First-principles data

Crystal & Space group & System & measured & Functional & Remark & Result \\
\hline
C4H11NO2S & No. 31 & - & a = 7.733, b = 6.629, c = 6.587 Å (100 K, diffraction, on the paper's own axes) & HSE06+D3 & - & a-axis lattice constant 7.738 angstrom; cell length b 6.558 angstrom; calculated density 1.409 g/cm³; mean NN distance 1.155 angstrom; smallest first-neighbour distance of hydrogen 1.018 angstrom; largest H–ligand distance in the first coordination shell 1.091 angstrom \\
W5Al2C3 & R-3m & at 10 GPa & - & DFT-r2SCAN & - & a-axis lattice constant 2.982 angstrom; unit-cell parameter c 47.94 angstrom; calculated density 13.62 g/cm³; mean NN distance 2.230 angstrom; smallest first-neighbour distance of tungsten 2.088 angstrom; largest W–ligand distance in the first coordination shell 2.162 angstrom \\
CuCoNb2 & No. 139 & +3% uniaxial strain along [110] & - & DFT-r2SCAN & - & a-axis lattice constant 3.883 angstrom; unit-cell parameter c 15.46 angstrom; calculated density 8.790 g/cm³; mean NN distance 2.573 angstrom; smallest first-neighbour distance of niobium 2.499 angstrom; largest Nb–ligand distance in the first coordination shell 3.003 angstrom \\
CmPt2 & Fd-3m & -1% uniaxial strain along [111] & - & DFT-PBEsol & - & a-axis lattice constant 7.618 angstrom; calculated density 19.15 g/cm³; mean NN distance 2.834 angstrom; smallest first-neighbour distance of platinum 2.682 angstrom; largest Pt–ligand distance in the first coordination shell 2.705 angstrom; average lateral strain 0.277 % \\
Hf2CuCeN4 & No. 63 & +0.8% biaxial strain in the (001) plane & - & DFT-PBEsol & - & a-axis lattice constant 3.265 angstrom; cell length b 10.84 angstrom; unit-cell parameter c 10.95 angstrom; calculated density 10.57 g/cm³; mean NN distance 2.081 angstrom; smallest first-neighbour distance of hafnium 2.100 angstrom \\
Sn2TiSc3N2 & No. 156 & - & - & DFT-r2SCAN & - & a-axis lattice constant 3.246 angstrom; unit-cell parameter c 14.22 angstrom; calculated density 5.733 g/cm³; mean NN distance 2.401 angstrom \\
IrGa6TeSe & No. 190 & - & - & DFT-r2SCAN & - & a-axis lattice constant 6.991 angstrom; unit-cell parameter c 8.560 angstrom; calculated density 7.490 g/cm³; mean NN distance 2.640 angstrom \\
Pb4Mn & No. 69 & +2% biaxial strain in the (001) plane & - & DFT-r2SCAN & not the ground state & a-axis lattice constant 6.844 angstrom; cell length b 6.862 angstrom; unit-cell parameter c 13.09 angstrom; calculated density 9.552 g/cm³; mean NN distance 2.956 angstrom; smallest first-neighbour distance of lead 2.956 angstrom \\
Al5Co4Ta & No. 123 & - & - & DFT-r2SCAN & - & a-axis lattice constant 2.828 angstrom; unit-cell parameter c 15.37 angstrom; calculated density 7.454 g/cm³; mean NN distance 2.484 angstrom; smallest first-neighbour distance of aluminum 2.444 angstrom; largest Al–ligand distance in the first coordination shell 2.453 angstrom \\
AuMgF5 & No. 2 & - & - & DFT-PBEsol & - & a-axis lattice constant 3.806 angstrom; cell length b 5.015 angstrom; unit-cell parameter c 5.416 angstrom; calculated density 5.424 g/cm³ \\
PbSiAs2 & P3m1 & - & - & DFT-PBEsol & - & a-axis lattice constant 4.367 angstrom; unit-cell parameter c 6.489 angstrom; calculated density 5.968 g/cm³; mean NN distance 2.524 angstrom \\
coesite (SiO2) & - & +2% biaxial strain in the (100) plane & SiO2 (coesite, C2/c): a = 7.143, c = 12.36 Å (296 K, monoclinic setting with gamma = 120 deg, X-ray diffraction, on the paper's own axes); unstrained SiO2 (α tridymite, C2/c): density 2270 kg/m³, or 2.27 g/cm³ & DFT-r2SCAN & - & a-axis lattice constant 7.130 angstrom; cell length b 12.65 angstrom; unit-cell parameter c 7.280 angstrom; calculated density 2.814 g/cm³; mean NN distance 1.618 angstrom; smallest first-neighbour distance of silicon 1.615 angstrom \\
InPd3Ag3Sb & No. 44 & -1.2% biaxial strain in the (010) plane & - & DFT-r2SCAN & - & a-axis lattice constant 4.732 angstrom; cell length b 4.846 angstrom; unit-cell parameter c 12.09 angstrom; calculated density 10.54 g/cm³; mean NN distance 2.762 angstrom; smallest first-neighbour distance of palladium 2.740 angstrom \\
Cu2PtAg & No. 13 & - & - & DFT-r2SCAN & - & a-axis lattice constant 4.533 angstrom; cell length b 5.576 angstrom; unit-cell parameter c 4.773 angstrom; calculated density 12.62 g/cm³; mean NN distance 2.637 angstrom; angle between the a and c axes of the conventional cell 110.3 deg \\
Ir3La4Ge & No. 25 & at 6 GPa & - & DFT-r2SCAN & - & a-axis lattice constant 4.103 angstrom; cell length b 4.276 angstrom; unit-cell parameter c 10.62 angstrom; calculated density 10.74 g/cm³; mean NN distance 2.798 angstrom; smallest first-neighbour distance of germanium 2.581 angstrom \\
Pd3CoTi8 & No. 123 & +1% biaxial strain in the (110) plane & - & DFT-PBEsol & - & a-axis lattice constant 3.036 angstrom; unit-cell parameter c 19.88 angstrom; calculated density 6.896 g/cm³; mean NN distance 2.670 angstrom; smallest first-neighbour distance of cobalt 2.574 angstrom; largest Co–ligand distance in the first coordination shell 2.608 angstrom \\
Hf3SSe3Te2 & No. 8 & -1.6% biaxial strain in the (100) plane & - & r²SCAN+D3(BJ) & - & a-axis lattice constant 14.41 angstrom; cell length b 3.744 angstrom; unit-cell parameter c 9.164 angstrom; calculated density 7.441 g/cm³; mean NN distance 2.656 angstrom; smallest first-neighbour distance of sulfur 2.522 angstrom \\
Ge8SiC7 & No. 156 & - & - & r²SCAN+rVV10 & - & a-axis lattice constant 2.923 angstrom; unit-cell parameter c 29.50 angstrom; calculated density 5.276 g/cm³; mean NN distance 1.891 angstrom; smallest first-neighbour distance of carbon 1.575 angstrom; largest C–ligand distance in the first coordination shell 1.978 angstrom \\
In5N2Sb3 & No. 44 & at 1 GPa & - & DFT-r2SCAN & - & a-axis lattice constant 3.396 angstrom; cell length b 24.46 angstrom; unit-cell parameter c 5.589 angstrom; calculated density 6.920 g/cm³; mean NN distance 2.475 angstrom; smallest first-neighbour distance of indium 2.122 angstrom \\
InCuCo & No. 107 & - & - & DFT-r2SCAN & - & a-axis lattice constant 3.036 angstrom; unit-cell parameter c 8.998 angstrom; calculated density 9.501 g/cm³; mean NN distance 2.548 angstrom; smallest first-neighbour distance of copper 2.493 angstrom; largest Cu–ligand distance in the first coordination shell 3.233 angstrom \\
InPt5Ge & No. 123 & -0.75% biaxial strain in the (001) plane & - & DFT-r2SCAN & - & a-axis lattice constant 3.961 angstrom; unit-cell parameter c 7.247 angstrom; calculated density 16.98 g/cm³; mean NN distance 2.595 angstrom; smallest first-neighbour distance of indium 2.801 angstrom; largest In–ligand distance in the first coordination shell 2.870 angstrom \\
PbSrPBr & R3m & - & - & r²SCAN+rVV10 & - & a-axis lattice constant 4.248 angstrom; unit-cell parameter c 23.68 angstrom; calculated density 5.460 g/cm³; mean NN distance 2.947 angstrom; smallest first-neighbour distance of phosphorus 2.841 angstrom; largest P–ligand distance in the first coordination shell 3.026 angstrom \\
CoV3Hf2 & No. 166 & at 5 GPa & - & DFT-r2SCAN & - & a-axis lattice constant 5.045 angstrom; unit-cell parameter c 12.25 angstrom; calculated density 10.49 g/cm³; mean NN distance 2.649 angstrom; smallest first-neighbour distance of hafnium 2.931 angstrom; largest Hf–ligand distance in the first coordination shell 3.081 angstrom \\
GaInS3 & No. 169 & at 3 GPa & GaInS3 (P61) at ambient pressure: a = 6.631, c = 17.929 Å (single crystal, 100 K, single-crystal X-ray diffraction) & DFT-HSE06 & - & a-axis lattice constant 6.598 angstrom; unit-cell parameter c 17.70 angstrom; calculated density 4.191 g/cm³; mean NN distance 2.291 angstrom; smallest first-neighbour distance of sulfur 2.239 angstrom; largest S–ligand distance in the first coordination shell 2.689 angstrom \\